[MACE-MPA-0 (machine-learned potential)] BAl2P3 (space group P3m1, #156): atomic volume = 17.9 Å³/atom
[revPBE] CrTaC2 (space group P4/mmm, #123): bulk modulus K = 263 GPa
[GGA-PBEsol] SnSi5 (space group P3m1, #156), +3.6% [0001]/[11-20] shear strain (remark: without LO-TO splitting): highest phonon wavenumber at q = 0 (without LO–TO splitting) = 480 1/cm
[GGA-PBEsol] mercury gallium sulfide (space group Ama2, #40), under biaxial strain of -1.2% in the (001) plane: strain-induced change in total energy = 1.037 meV atom⁻¹, mean in-plane stress (negative in compression) = -0.537 GPa
[GGA-PBE] ZrSiC2 (space group P63mc, #186): calculated minimum direct band gap = 0.707 eV
[GGA-PBEsol] Li2BiSbO6 (space group R3), -0.8% biaxial strain in the (0001) plane: εzz (z normal to the (0001) plane) = 0.308 %
[GGA-PBE] MgZnO2 (space group R3m, #160), under biaxial strain of -1.5% in the (0001) plane: calculated VBM–CBM gap = 1.65 eV; vs lab value: MgZnO2 (alloy, P63mc): band gap 4.5 eV (film)
[GGA-PBEsol] PdPb4 (space group Ccce), +1% uniaxial strain along [010]: calculated VBM–CBM gap = 0.00 eV
[r²SCAN+rVV10] hexagonal cesium magnesium trichloride (space group P63/mmc, #194), uniaxial strain ∥ [0001]: +1.5%, transverse dimensions constant: direction-averaged hole mass mh (harmonic mean) = 1.890 m_0, strain-induced change in total energy = 0.936 meV atom⁻¹, σ (uniaxial, tension positive) = 0.931 GPa
[PBE+U] Li2MnTiF8 (space group I-4, #82): cell parameter a = 4.995 angstrom, unit-cell parameter c = 10.34 angstrom
[PW91] LuYZrTa (space group Pmm2, #25), under 4 GPa: DOS within ~0.2 eV of EF = 0.977 states/eV per atom, average Fermi velocity = 2.559 10⁵ m/s
[PET-OMAD-S+D3(BJ) (machine-learned potential)] TlGaSSe (space group P-6m2, #187): ΔHf = -0.35 eV atom⁻¹
[GGA-PBEsol] FeCo3B4 (space group Cm): atomic volume = 7.6 Å³/atom
[MACE-MPA-0 (machine-learned potential)] SbNbO4 (space group Pna21), +0.5% biaxial strain in the (001) plane: atomic volume = 14.7 Å³/atom; vs lab value: unstrained SbNbO4 (Pna21): volume 13.47 Å³/atom (diffraction)
[PET-MAD-S 1.6 (machine-learned potential)] In4AlGaAs2Sb4 (space group Cm, #8), under biaxial strain of +0.5% in the (010) plane: atomic volume = 30.8 Å³/atom
[GFN1-xTB (tight binding)] ZrTi3N4 (space group C2/m), +0.75% uniaxial strain along [001]: atomic volume = 9.4 Å³/atom